Calculated properties

We ran PBEsol on KCsS (space group P6_3/mmc, no. 194) and found that its formation energy is -0.92 eV atom⁻¹.

We ran PBEsol on Na2BaSnCl6 (space group R3, no. 146) and found that its G_Hill is 6.58 GPa, its Young's modulus (Voigt–Reuss–Hill average) is 17.68 GPa, its elastic stiffness coefficient c11 is 30.52 GPa, its elastic stiffness coefficient c12 is 18.65 GPa and its elastic stiffness coefficient c13 is 14.42 GPa.

When SrAuIn2Ge (space group I4mm) is calculated with r2SCAN, the unit cell dimension a is 4.553 Å, the c lattice constant is 11.88 Å, the density ρ is 7.916 g/cc and the average nearest-neighbor distance is 2.813 Å.

We ran TPSS on Mo2Al (space group I4/mmm) and found that its atomic volume is 15.4 Å3/atom.

We ran r2SCAN on FrCs3Br4 (space group Cmmm, no. 65) ((010)-plane biaxial strain: -1.5%) and found that its lowest ω_opt(Γ) (< 0 if imaginary) is 21.29 cm^-1, its mean clamped-ion dielectric constant is 2.502 and its orientationally averaged refractive index in the long-wavelength limit is 1.582.

We ran r2SCAN on elpasolite K2LiAlH6 ((001)-plane biaxial strain: -0.8%) and found that its density ρ is 1.685 g/cc, its average nearest-neighbor distance is 1.996 Å, its distance from lithium to the closest atom in its first coordination shell is 2.086 Å, its maximum first-shell bond length around lithium is 2.140 Å and its lattice strain Δd/d0 of the (001) planes is 0.676 %. Experimentally, unstrained K2LiAlH6 (R-3m) has a density of 1.571 g/cm³.

When VS2 (space group P6_3/mmc, no. 194) (keeping the NbS2 lattice) is calculated with LDA, the maximum site-projected spin moment is 0.422 μB.

We ran EAM (force field) on NiCu2 (space group C2/m) and found that its lowest ω_opt(Γ) (< 0 if imaginary) is 144.8 cm^-1.

We ran PBEsol on BaLuCu2Ge2 (space group P-3m1, no. 164) (remark: without LO-TO splitting) and found that its highest optical phonon frequency at Γ is 215 cm^-1.

When 4Hb-TaS2 is calculated with rVV10, the atomic volume is 19.7 Å3/atom. In experiments on TaS2 (Fmm2), the volume is 35.06 Å³/atom (diffraction).

We ran PET-OMat-S (machine-learned potential) on CsCo2P2 (space group I4/mmm) (+0.8% uniaxial strain along [001]) and found that its atomic volume is 20.3 Å3/atom.

When YZrF6 (space group Fm-3m, no. 225) (uniaxial strain ∥ [110]: +1%) is calculated with r2SCAN (remark: without LO-TO splitting), the highest optical phonon frequency at Γ is 531 cm^-1.

When Ti3Cu2Al (space group P4/mmm) is calculated with LDA, the formation energy is -0.21 eV atom⁻¹.

When Ni3InSn2 (space group P6/mmm, no. 191) is calculated with PBEsol+DMFT, the largest lasting magnetic moment of any d shell in the paramagnetic regime is 0.032 μB, the largest instantaneous d-electron local moment is 0.959 μB and the quasiparticle mass renormalization is 1.233.

When ordered Al0.75Ga0.25O (space group P1, no. 1) (uniaxial strain ∥ [001]: +2.4%) is calculated with PBEsol, the energy difference ΔE with respect to the unstrained lattice is 3.315 meV/atom and the uniaxial tensile stress (negative in compression) is 2.981 GPa.

When BaSrFe2Rh2P4 (space group C222, no. 21) is calculated with PBEsol, the compression modulus is 99 GPa.